Simulation summary

formula  space group  case  theory  average volume per atom [A^3/atom]  measured
SnCd$_{2}$STe$_{2}$  C2/m, no. 12  -  MACE-MPA-0 (machine-learned potential)  27.8  -
chalcopyrite ZnSnAs$_{2}$  I$\bar{4}$2d, no. 122  +1.5% (001) biaxial strain  r2SCAN meta-GGA  25.7  unstrained ZnSnAs2 (I-42d): volume = 25.04 Å³/atom (diffraction)